Calculated properties

trigonal NaBaVF6 (P312) by HSE06 -> theoretical minimum direct band gap 3.75 eV
orthorhombic Sb2O3 (Pccn) by GW (G0W0 from r2SCAN) -> theoretical minimum direct band gap 3.84 eV, quasi-particle pole strength at the valence band top 0.78, quasiparticle residue at the bottom of the conduction band 0.82, theoretical band gap with SOC 3.82 eV, theoretical E_g^dir (with SOC) 3.82 eV [measured: optical gap = 3.32 eV (taking the transition as direct, at an unstated temperature, by diffuse reflectance, on a powder)]